Calculated properties

DFT-PBEsol run on La₃CuO₂S₃ (Pnma, No. 62) finished: heat of formation = -2.5 eV per atom
vdW-DF3-opt2 run on NiO (Fm-3m) finished: heat of formation = -0.8 eV per atom; vs measured: formation enthalpy = -239.7 kJ/mol (298 K, Kubaschewski thermochemical tables)
hybrid DFT (HSE06) run on BaMnF₄ (Cmc2₁, No. 36) finished: heat of formation = -3.5 eV per atom
r2SCAN0 run on beta-CdTeO₃ finished: heat of formation = -1.2 eV per atom; vs measured: CdTeO3 (amorphous): formation enthalpy = -618 kJ/mol
r2SCAN+D4 run on NaLiHSiB3O8 (P21/c) finished: heat of formation = -2.5 eV per atom
hybrid DFT (HSE06) run on GdPd (Cmcm, No. 63) finished: heat of formation = -0.9 eV per atom; vs measured: formation enthalpy = -165 kJ/mol, or -0.856 eV per atom (by direct synthesis calorimetry)
revPBE+D3 run on K₂Si₂O₅ (Cc, No. 9) finished: heat of formation = -2.5 eV per atom; vs measured: formation enthalpy = -2508.7 kJ/mol (monoclinic, 298 K)
hybrid DFT (HSE06) run on hexagonal LaBr₃ finished: heat of formation = -2.2 eV per atom; vs measured: formation enthalpy = -208 kcal/mol (298 K)
hybrid DFT (HSE06) run on D022 VPt3 (I4/mmm) finished: heat of formation = -0.6 eV per atom; vs measured: formation enthalpy = -110 kJ/mol (direct synthesis calorimetry at 1473 K)
revPBE+D3 run on Rb₂Zn₃(SeO₃)₄ (P2₁/c, No. 14) finished: heat of formation = -1.2 eV per atom
RPBE run on ErBiW₂O₉ (Pnma, No. 62) finished: heat of formation = -2.2 eV per atom
DFT (LDA) run on Ba₂B₁₀O₁₇ (P1̄, No. 2) finished: heat of formation = -2.9 eV per atom
DFT (r2SCAN) run on PbVO3Cl (Pnma) finished: heat of formation = -2.1 eV per atom
MS2 run on zircon-type YAsO4 (I41/amd) finished: heat of formation = -2.6 eV per atom
HSE06+D3 run on RhSn2 (I4/mcm) finished: heat of formation = -0.7 eV per atom
PBE+D3 run on TbIG (Tb₃Fe₅O₁₂) finished: heat of formation = -2.2 eV per atom
BEEF-vdW run on beta-SrCN2 (R-3m) finished: heat of formation = -0.9 eV per atom; vs measured: SrCN2 (phase not stated): formation enthalpy = -72.5 kcal/mol (298 K)
r2SCANh run on CsDyCdSe₃ (Cmcm, No. 63) finished: heat of formation = -1.7 eV per atom
SCAN run on TiOCl (Pmmn, No. 59) finished: heat of formation = -2.7 eV per atom; vs measured: formation enthalpy = -184.2 kcal/mol (298 K)
PET-OMATPES (a learned potential that was trained on r2SCAN), at its own relaxed structure and not DFT's run on Cr₂(SO₄)₃ (R3̄, No. 148) finished: heat of formation = -1.7 eV per atom; vs measured: formation enthalpy = -695.7 kcal/mol, or -1.775 eV/atom (298 K)
BEEF-vdW run on MgS (F-43m) finished: heat of formation = -1.5 eV per atom; vs measured: MgS (Fm-3m): formation enthalpy = -346 kJ/mol, or -1.793 eV/atom (298.15 K)
revPBE+D3 run on CsCl-type TiFe finished: heat of formation = -0.5 eV per atom; vs measured: formation enthalpy = -45 kJ/mol (at 298 K, by solution calorimetry)
DFT (r2SCAN) run on CsBi₄Te₆ (C2/m, No. 12) finished: heat of formation = -0.4 eV per atom
r2SCANh run on SiP₂O₇ (Pa3̄, No. 205) finished: heat of formation = -2.5 eV per atom
LAK run on Ca3Cr2Si3O12 (Ia-3d) finished: heat of formation = -3.1 eV per atom; vs measured: formation enthalpy = -6034.6 kJ/mol, or -3.1272 eV/atom (uvarovite, 298 K)
DFT (r2SCAN) run on parawollastonite-type CdSiO₃ finished: heat of formation = -2.4 eV per atom; vs measured: formation enthalpy = -1189 kJ/mol (monoclinic, 298 K)
DFT-PBE run on zinc-blende GaP (F4̄3m, No. 216) finished: heat of formation = -0.4 eV per atom; vs measured: formation enthalpy = -101 kJ/mol
SCAN run on zircon-type YCrO₄ finished: heat of formation = -2.9 eV per atom
hybrid DFT (HSE06) run on BaCrO4 (Pnma) finished: heat of formation = -2.2 eV per atom; vs measured: formation enthalpy = -1446 kJ/mol (298 K)
HSE06, corrected for spin-orbit coupling run on Heusler Ni₂VSn finished: heat of formation = -0.3 eV per atom
DFT-PBEsol run on 2H-WSe₂ finished: heat of formation = -0.6 eV per atom; vs measured: formation enthalpy = -185.3 kJ/mol (298 K)
MS2 run on Ni₂SiO₄ (Fd3̄m, No. 227) finished: heat of formation = -1.8 eV per atom; vs measured: formation enthalpy = -1390 kJ/mol (powder, 298.15 K)